Calculated properties

1. Cd$_{3}$Se$_{3}$TeZn (Cm), -1.5% uniaxial strain parallel to [100]: MACE-MPA-0 (machine-learned potential) average volume per atom 29.9 Å3/atom
2. lanthanum iridium telluride La$_{2}$IrTe (R-3m): PET-OMat-S (machine-learned potential) average volume per atom 30.5 Å3/atom
3. MoNi4 (I4/m): SevenNet-l3i5 (machine-learned potential) average volume per atom 11.7 Å3/atom; vs observed: volume = 11.66 Å³/atom (diffraction)
4. radium lanthanum molybdenum oxide Ra$_{2}$LaMoO$_{6}$ (Fm-3m): r²SCAN (remark: without LO-TO splitting) highest-frequency Γ mode without LO–TO splitting 751 cm-1